Computed values

| compound | space group | case | functional | remark | result | experimental value |
|---|---|---|---|---|---|---|
| La2GaN3 | C2/c | Ge_{Ga}, 1 out of 4 | HSE06 | - | calculated widest DOS gap near the Fermi level EF 2.016 eV; calculated E_gap (HOMO-LUMO) 0.000 eV | - |
| cadmium pyroborate | P-1 | Cu_{Cd} (site 2 of 2), 1 out of 8 | BLYP+D3(BJ) | doubtful | calculated widest DOS gap near the Fermi level EF 1.296 eV | - |
| delafossite copper indium oxide | R-3m | - | revPBE0 | - | calculated widest DOS gap near the Fermi level EF 2.461 eV; calculated E_gap (HOMO-LUMO) 2.461 eV | - |
| CsBi2Br7 | P-1 | - | HSE06 | - | calculated widest DOS gap near the Fermi level EF 3.846 eV; calculated E_gap (HOMO-LUMO) 3.846 eV | - |
| Ga6AlP3As4 | Cm | Ti_{Ga} (site 3 of 6), 1 out of 18 | HISS | doubtful | calculated widest DOS gap near the Fermi level EF 2.089 eV; calculated E_gap (HOMO-LUMO) 2.089 eV | - |
| Ge5Si9C2 | Pm | - | SCAN0 | - | calculated widest DOS gap near the Fermi level EF 0.249 eV; calculated E_gap (HOMO-LUMO) 0.249 eV | - |
| Ti2Pd2InSb | Fdd2 | Ge_{In}, 1 out of 4 | HSE06 | doubtful: the k-mesh, or the interpolation on it, may be too coarse | calculated widest DOS gap near the Fermi level EF 0.655 eV | - |
| CuBiHfS4 | Imma | Ti_{Hf}, 1 out of 4 | HSE06 | - | calculated widest DOS gap near the Fermi level EF 0.910 eV; calculated E_gap (HOMO-LUMO) 0.910 eV | - |
| PtBr2I2 | P-1 | - | SCAN+rVV10 | - | calculated widest DOS gap near the Fermi level EF 1.283 eV; calculated E_gap (HOMO-LUMO) 1.283 eV | - |
| BeZn3S4 | I-42m | - | r²SCAN+SOC | - | calculated widest DOS gap near the Fermi level EF 3.351 eV; calculated E_gap (HOMO-LUMO) 3.351 eV | - |
| Cu2ZnGeS2Se2 | Fmm2 | Cu_{S}⁰, supercell of 40 atoms | HSE06 | - | calculated widest DOS gap near the Fermi level EF 0.573 eV; calculated E_gap (HOMO-LUMO) 0.573 eV; total spin moment ms of the cell 1 Bohr magnetons; largest local spin magnetic moment μ_spin 0.140 Bohr magnetons | Cu2ZnGeS2Se2 (alloy, I-4): band gap = 1.69 eV (film, external quantum efficiency edge) |
| MgZn2S3 | Pmn21 | N substituting for S (next to 1 Mg and 3 Zn), 1 in 12 | HSE06 | - | calculated widest DOS gap near the Fermi level EF 3.250 eV; calculated E_gap (HOMO-LUMO) 0.000 eV | - |
| Sc2GeSe4 | I4_1/amd | Pb_{Ge}, 1 out of 4 | PBEsol | - | calculated widest DOS gap near the Fermi level EF 0.554 eV; calculated E_gap (HOMO-LUMO) 0.554 eV | - |
| PbBi2SnO6 | R-3 | Sn_{Pb}⁰, supercell of 40 atoms | DD-RSH-CAM | - | calculated widest DOS gap near the Fermi level EF 2.491 eV; calculated E_gap (HOMO-LUMO) 2.491 eV | - |
| ordered Ga0.125Al0.875N | Amm2 | V_{Ga}⁰, supercell of 64 atoms | LAK | - | calculated widest DOS gap near the Fermi level EF 4.235 eV; calculated E_gap (HOMO-LUMO) 0.000 eV | - |
| Sc5In2GaN8 | Cm | V_{In}⁰ (site 2 of 2), supercell of 32 atoms | PBEsol | doubtful: the moment doesn't fit the electron count, so bands are partly filled on this k-mesh | calculated widest DOS gap near the Fermi level EF 1.408 eV; calculated E_gap (HOMO-LUMO) 0.000 eV | - |
| Mg2CdZnTe4 | R3m | Mg_{Cd}⁰, supercell of 32 atoms | r2SCAN | - | calculated widest DOS gap near the Fermi level EF 1.803 eV; calculated E_gap (HOMO-LUMO) 1.803 eV | - |
| Bi2Sb2Se3Te3 | - | freestanding sheet | HSE06 | - | calculated widest DOS gap near the Fermi level EF 0.838 eV; calculated E_gap (HOMO-LUMO) 0.838 eV | - |
| HfGe2SiO8 | Pm | V_{Si}⁰, supercell of 48 atoms | r2SCAN | - | calculated widest DOS gap near the Fermi level EF 2.025 eV; calculated E_gap (HOMO-LUMO) 0.272 eV | - |
| Ag3PSe4 | Pmn2_1 | vanadium substituting for Ag (site 1 of 2), V doping level: 8.33% | DD-PBE0 | - | calculated widest DOS gap near the Fermi level EF 0.894 eV; calculated E_gap (HOMO-LUMO) 0.894 eV | - |
| Cs4BeP2 | R-3m | V_{Be}⁰, supercell of 28 atoms | DD-RSH-CAM | doubtful | calculated widest DOS gap near the Fermi level EF 1.363 eV | - |
| MgGaAlO4 | Cm | Zn substituting for Al (6-fold site), 1 in 8 | HSE06 | - | calculated widest DOS gap near the Fermi level EF 3.892 eV; calculated E_gap (HOMO-LUMO) 1.233 eV; total spin moment ms of the cell 1 Bohr magnetons; largest local spin magnetic moment μ_spin 0.311 Bohr magnetons | - |
| Sn3PO4F3 | P1 | H_{O} (1-fold site), 1 out of 12 | SCAN+rVV10 | - | calculated widest DOS gap near the Fermi level EF 2.443 eV; calculated E_gap (HOMO-LUMO) 0.689 eV | undoped Sn3PO4F3 (R3): band gap = 4.31 eV (powder, 295 K, diffuse reflectance) |
| Ga2AlB2As5 | R3m | - | LDA | - | calculated widest DOS gap near the Fermi level EF 0.211 eV; calculated E_gap (HOMO-LUMO) 0.211 eV | - |